- GaFe4Mn (P-1, No. 2), (100) face: DFT (r2SCAN) E_vac − E_F 4.60 eV
- Tm2Sc3S6 (C2/m): DFT (r2SCAN) ρ(300 K) for 8 nm × 8 nm wire (r2SCAN, SOC-corrected where applicable) 46.1 micro-ohm cm, r2SCAN Drude scattering time τ of electrons at 300 K, including any SOC correction 9.4 fs, r2SCAN Ziman electron-phonon resistivity at 77 K, SOC-corrected where applicable 3.52 micro-ohm cm, r2SCAN plasma energy including any spin-orbit correction 4.32 eV, phonon-limited TCR at 300 K (r2SCAN, including any SOC correction) 0.379 % per K, resistivity anisotropy ρ_max/ρ_min 1.37
- chalcopyrite AlAgTe2, temperature: 600: Boltzmann equation in r2SCAN+rVV10 ⟨Γ/ω⟩ (phonon BTE, r2SCAN, 600 K) 6.84 %
- AlGeO3 (P-31m, No. 162), (11-24) face: DFT (r2SCAN) surface energy σ 1.60 J/m2
- Cd3Mg2Se5 (Cmc2_1, No. 36), temperature: 300, mass of: Mg, mass: 112.4: Boltzmann equation in r2SCAN+rVV10, with Mg's mass set to 112.4 orientation-averaged phonon thermal conductivity at 300 K from the Boltzmann transport equation using r²SCAN and a modified mass for one element 5.06 W/(m K), phonon thermal conductivity κ_ph in the highest-κ direction at 300 K, from the Boltzmann equation with r2SCAN and a modified mass for one element 5.67 W/(m K), minimum over directions of the lattice thermal conductivity κ_l at 300 K from r2SCAN Boltzmann transport with mass substitution on one element 4.66 W/(m K), lattice thermal conductivity anisotropy κ_max/κ_min at 300 K with one element's mass changed (BTE, r2SCAN) 1.22, isotopically pure average lattice thermal conductivity at 300 K (r2SCAN, BTE, one element's mass changed) 5.16 W/(m K), average frequency-normalised phonon broadening at 300 K from Boltzmann transport in r2SCAN with a modified mass for one element 2.17 %
- Nb3N2 (R-3c), temperature: 300, mass of: N, mass: 42.0: Boltzmann equation in r2SCAN, with N's mass set to 42 (remark: without scattering by electrons; metallic, and in good metals electrons carry most of the heat; the lattice part leaves out scattering by electrons, so may be too high) orientation-averaged phonon thermal conductivity at 300 K from the Boltzmann transport equation using r²SCAN and a modified mass for one element 29.93 W/(m K), phonon thermal conductivity κ_ph in the highest-κ direction at 300 K, from the Boltzmann equation with r2SCAN and a modified mass for one element 30.24 W/(m K), minimum over directions of the lattice thermal conductivity κ_l at 300 K from r2SCAN Boltzmann transport with mass substitution on one element 29.77 W/(m K), lattice thermal conductivity anisotropy κ_max/κ_min at 300 K with one element's mass changed (BTE, r2SCAN) 1.02, isotopically pure average lattice thermal conductivity at 300 K (r2SCAN, BTE, one element's mass changed) 29.95 W/(m K), κ_L along a at 300 K (BTE, r2SCAN, one element's mass modified) 29.77 W/(m K)
- HgRh4Y3 (R-3m, No. 166), (10-10) face: DFT (PBEsol) E_vac − E_F 3.54 eV
- Mg7SiN6 (Ibam, No. 72): hybrid DFT (HSE06) computed E_gap 2.80 eV
- double perovskite MoNiBa2O6 (Fm-3m, No. 225), temperature: 300: r2SCAN+U four-phonon scattering fraction for heat-carrying modes at 300 K from the Boltzmann transport equation with r2SCAN+U 7.3 %, MFP above which phonons contribute half of κ_L at 300 K from the Boltzmann transport equation with r²SCAN+U 31.8 nm
- Sc3As2 (Pnma), (013) surface: DFT (r2SCAN) surface energy σ 0.99 J/m2
- ThCr2Si2-type LaCo2Si2 (I4/mmm): DFT (r2SCAN) volume 16.2 Å3/atom [measured: volume = 16.27 Å³/atom (diffraction)]
- Bi2Ge3O9 (P6_3/m, No. 176): DFT (r2SCAN) optical dielectric constant calculated with r2SCAN 3.81
- Ir2Mn (I4/mmm, No. 139): DFT (r2SCAN) fraction of incident solar radiation absorbed by a flat surface 31 %, visible light transmission (VLT) at 10 nm film thickness 9 %, plasmonic FOM (−Re ε/Im ε) at 633 nm 0.01, reflectance at 633 nm 66 %, mean interband contribution to Im ε between 800 and 2500 nm 64.2, average 700–1350 nm optical absorption per particle volume for a small spherical nanoparticle in water 2.9 μm² per μm³
- ZrSrSe3 (Pnma, No. 62): hybrid DFT (HSE06) computed E_gap 0.83 eV
- NbLaSr2O6 (P2_1/c, No. 14): hybrid DFT (HSE06) frequency of the highest optical mode at Γ calculated with the HSE06 hybrid functional, neglecting LO–TO splitting 762 cm⁻¹, integrated molar absorption coefficient of the strongest IR line at the HSE06 level 1346 km/mol per formula unit, HSE06 total integrated infrared absorption intensity per unit volume 84.63 km/mol per Å³, HSE06 intensity of the strongest IR band as a share of the total IR intensity 11 %
- AlZnPS (Pmm2, No. 25): r2SCAN+rVV10 rigidity modulus 43 GPa, Young's modulus (Y) 109 GPa
- Ba3Sn2P4 (P21/c): derived from AMSET without the carriers' screening of phonons (r2SCAN's bands fitted to HSE06's, with spin-orbit coupling), and from the phonons' Boltzmann equation (r2SCAN+rVV10) maximum p-type thermoelectric figure of merit at 900 K (κ_L scaled from 300 K) 0.259
- CuK2P (Cmcm, No. 63): hybrid DFT (HSE06) phonon thermal conductivity in the direction of highest conductivity at 300 K from HSE06 Boltzmann transport calculations 1.99 W/(m K)
- ErCsO2 (P6_3/mmc, No. 194): r2SCAN+rVV10 volume 17.7 Å3/atom
- TiMgN2 (R-3m, No. 166): hybrid DFT (HSE06) computed E_gap 1.28 eV
- Ba3(PO4)2 (R-3m): DFT (r2SCAN) largest longitudinal-mode acousto-optic figure of merit 1.46 10⁻¹⁵ s³/kg, Brillouin figure (n⁷p²/ρv)_max 46.9 10⁻⁹ m² s/kg, mean refractive index change per unit pressure 5.01 10⁻³ per GPa, max. stress optical coefficient (SOC) 2.51 per TPa
- Sn2SrO5 (Pbam, No. 55): DD-RSH-CAM with spin-orbit coupling computed energy by which the lowest direct gap exceeds the band gap with the DD-RSH-CAM functional 0.16 eV
- VSr3O6 (Cmc2_1, No. 36): r2SCAN, with HSE06's ε∞ highest zone-centre phonon wavenumber with the longitudinal-optical (LO) correction 863 cm⁻¹, birefringence Δn at zero frequency 0.95
- In4HfC4 (P-3m1, No. 164): Meep, on r2SCAN wire-grid polarizer extinction ratio at 365 nm 32.2 dB, wire-grid transmittance T at λ = 365 nm 64 %